Q: What does HSE06 give for BaLaF5 (#8)?
A: The calculated direct band gap is 9.06 eV.

Q: What does r2SCAN give for Ba3Ge4Ta6O26 (#189)?
A: The magnetic moment is 0.00 Bohr magnetons per atom.

Q: What does r²SCAN+D4 give for LaBi2O4I (#123)?
A: The static relative permittivity is 31.7.

Q: What does anisotropic Eliashberg theory in PBEsol give for LaIr3B2 (P6/mmm)?
A: The critical temperature within the anisotropic Migdal–Eliashberg formalism is 4.3 K.
In the lab, it shows a superconducting temperature of 1.65 K.

Task: estimate the r2SCAN result for ZrPdSb (#62).
Answer: V/N 19.7 A^3/atom
When it is measured, the volume is 19.17 Å³/atom (diffraction).

Q: What does evGW0 give for rhombohedral perovskite cesium germanium chloride?
A: The calculated band gap Eg is 3.55 eV.

Task: estimate the r²SCAN+rVV10 result for Sn3Sb2 (#166).
Answer: V/N 29.0 A^3/atom

Task: estimate the G0W0 from r²SCAN, before the exciton result for Sr2LuIn3O8 (#31).
Answer: calculated Eg (G0W0, no excitonic correction) 4.38 eV

Q: What does r²SCAN+rVV10 give for H-phase Ti2CS?
A: The crystal density is 4.69 g/cm^3, the formation energy ΔEcp relative to the most competing phases is -54 meV/atom, the atomization energy per atom is 6.62 eV per atom and the N(EF) is 0.23 per eV per atom.
When it is measured, the density is 4.6 g/cm³ (polycrystal, spark plasma sintered).

Q: What does r2SCAN give for inverse perovskite lithium barium hydride?
A: The highest Γ-point phonon frequency without LO–TO splitting is 930 cm-1, the minimum optical vibrational frequency is 281 cm-1 and the frequency ω for in-phase motion of hydrogen and its periodic copies is 733 cm-1.

Q: What does r2SCAN give for Nd2PbC (#194)?
A: The V/N is 25.9 A^3/atom.

Q: What does isotropic Eliashberg theory in PBEsol give for Ti2NbH2 (#139)?
A: The isotropic Migdal–Eliashberg critical temperature is 10.3 K.